| formula | symmetry | theory | cell volume per atom [A^3/atom] | experiment |
|---|---|---|---|---|
| orthorhombic ThB2C | Pmma | r2SCAN meta-GGA | 12.4 | - |
| rock-salt SnSe | Fm-3m | r2SCAN meta-GGA | 27.2 | volume 27.27 Å³/atom (diffraction) |